r²SCAN+D3(BJ) gives ZnCuAl4O8 [F-43m] a net magnetization of 0.1 Bohr magnetons per atom.
DFT (PBEsol) gives Sc2RhGa3 intermetallic [P63/mmc] a calculated VBM–CBM gap of 0.0 eV.
r2SCAN meta-GGA predicts that the (110) surface of VPdAu [I4mm] (7.8 Å film) has a D(E) averaged from about 0.2 eV below to about 0.2 eV above E_F of 0.716 states/eV per atom, a spin polarisation of the electronic states near the Fermi level of 52.60 % and a largest local spin magnetic moment μ_spin of 2.342 Bohr magnetons.
DFT-LDA predicts that a neutral vacancy on the Cd sublattice (site 2 of 6) in Cd6SSe4Te [Cm] (supercell of 36 atoms) has a calculated width of the largest electronic gap close to E_F of 0.425 eV and a calculated highest occupied to lowest unoccupied eigenvalue gap of 0.000 eV.
BEEF-vdW gives neutral Pt on the Rh site in La3Rh2PtSn3 intermetallic [P31m] (supercell of 27 atoms) a D(E) averaged from about 0.4 eV below to about 0.4 eV above E_F of 0.504 states/eV per atom.
r2SCAN meta-GGA gives a neutral W vacancy (site 1 of 2) in TiNbW4N6 [Pmm2] (48-atom cell, from the pure elements) a formation energy E_f of -2.0 eV.
TASK predicts that a sheet of WMo2SSe5 [Cm] (1 layer) (remark: doubtful) has a valence band maximum below the vacuum level of 5.5 eV.
r²SCAN+D3(BJ)-ATM predicts that a substitutional Cu impurity at the Hg site in cesium lithium mercury selenide (CsLiHgSe2) [Cmme] (1 in every 6 substituted) has a substitution energy of 1.1 eV.
DFT (PBEsol) gives a substitutional C impurity at the O site in ilmenite-type TiZnO3 [R-3] (1 in every 24 substituted) a total spin magnetic moment of the cell of 2 Bohr magnetons and a largest local spin magnetic moment μ_spin of 0.894 Bohr magnetons.
PET-OMat-S (machine-learned potential) gives a substitutional Se impurity at the P site in Zn3PBrI2 [Pm] (1 in every 4 substituted) a substitution energy of 0.1 eV.
r2SCAN meta-GGA gives a neutral vacancy on the Y sublattice in Mo2YSi2C [P4/mmm] (supercell of 48 atoms) a D(E) averaged from about 0.4 eV below to about 0.4 eV above E_F of 0.474 states/eV per atom.
rev-vdW-DF2 predicts that a substitutional In impurity at the Sn site (7-fold site) in Pt3Sn2 intermetallic [Cmcm] (1 in every 12 substituted) (remark: doubtful: it includes the strain energy of another functional's geometry) has a substitution energy of 0.1 eV.
DFT (PBEsol) gives the (010) facet of Mn6Rh5Pd intermetallic [Cmmm] (12.7 Å thick film) an average nearest-neighbor distance of 2.556 Å, a z_max − z_min of the slab's atomic positions of 10.74 Å and a min. internuclear distance of 2.478 Å.
PBEsol+DMFT predicts that Ir8Co intermetallic [I4/mmm] has a max. long-lived d moment (PM state) of 0.299 Bohr magnetons, a largest instantaneous d-shell magnetic moment of 1.538 Bohr magnetons and a mass enhancement m*/m of 1.095.
HSE06 hybrid DFT gives Ca4H6BrCl [C2/m] a calculated VBM–CBM gap of 2.6 eV.
DFT (PBEsol) predicts that the (11-20) facet of calcium nitride (Ca3N2) [P-3m1] (9.6 Å thick film) has a valence band maximum below the vacuum level of 2.9 eV.
r2SCAN meta-GGA gives PbGe2Se3 [Cmcm] a mean bond length at the Ge site for 6-fold coordination of 2.881 Å.
HSE06 hybrid DFT predicts that LiHfPtAl [F-43m] has a calculated width of the largest electronic gap close to E_F of 1.858 eV and a calculated highest occupied to lowest unoccupied eigenvalue gap of 1.858 eV.
DFT (PBEsol) predicts that the (001) facet of iron cobalt selenide (FeCo2Se4) [C2/m] (5.3 Å thick film) has a workfunction of 5.1 eV.
DFT (PBEsol) predicts that a neutral Fe-on-Pt antisite (site 4 of 5) in FePt12In3 [P4/mmm] (32-atom cell, from the pure elements) has a formation energy E_f of 0.3 eV.
r2SCAN meta-GGA predicts that RhBi2 intermetallic [P-1] has a V/N of 26 Å3/atom. Measurements on RhBi2 (P21/c) find a volume of 24.14 Å³/atom (diffraction).
r2SCAN meta-GGA gives the (10-10) facet of CaNi2Ga intermetallic [P63/mmc] (3.5 Å thick film) a γ_surf of 1.7 J m-2.
DFT-LDA gives the (110) facet of ScNi5Al4 intermetallic [P4/mmm] (8.2 Å thick film) (remark: doubtful: it includes the strain energy of another functional's geometry) a γ_surf of 1.9 J m-2.
r²SCAN+D3(BJ)-ATM predicts that Mo substituting for Ta in TaPt9Cu2 [P4/mmm] (1 in 4) has a substitution energy of 2.0 eV.
r2SCAN meta-GGA gives the (001) facet of zirconium molybdenum germanide (ZrMoGe) [Pnma] (16.6 Å thick film) a D(E) averaged from about 0.2 eV below to about 0.2 eV above E_F of 0.549 states/eV per atom.
DFT-LDA gives SnMgKCsS4 [I222] (remark: doubtful: it includes the strain energy of another functional's geometry) a formation energy of -1.1 eV/atom.
r²SCAN+D3(BJ) gives a 2D sheet of lutetium lead chloride (Lu2PbCl2) [R-3m] (3-layer stack) an average nearest-neighbor distance of 2.829 Å, a thickness between the outermost atoms of 24.78 Å and an average interlayer distance d of 9.193 Å.
HISS predicts that the (010) facet of scandium niobium oxide (ScNbO4) [C2/c] (5.2 Å thick film) (remark: doubtful: the cells may differ in a second way, such as a distortion that only some of them made, so their differences needn't come from the stated change) has a calculated VBM–CBM gap of 6.0 eV. In experiments on bulk ScNbO4 (monoclinic wolframite-type, P2/c), the band gap is 4.8 eV (powder, UV-vis diffuse reflectance).
rev-vdW-DF2 gives Ag5Cu4 intermetallic [P31m] a D(E) averaged from about 0.4 eV below to about 0.4 eV above E_F of 0.260 states/eV per atom.
HSEsol gives the (001) facet of TaPd2 intermetallic [I4/mmm] (12.5 Å thick film) a D(E) averaged from about 0.2 eV below to about 0.2 eV above E_F of 0.409 states/eV per atom.
r2SCAN meta-GGA predicts that Mg7AlPt4 intermetallic [C2] (middle impurity pair) has a D(E) averaged from about 0.4 eV below to about 0.4 eV above E_F of 0.318 states/eV per atom.
PET-OMAD-S (machine-learned potential) predicts that a neutral Al vacancy (site 1 of 4) in Sr3CaAl8 [P3m1] (36-atom cell, from the pure elements) has a formation energy E_f of 1.4 eV.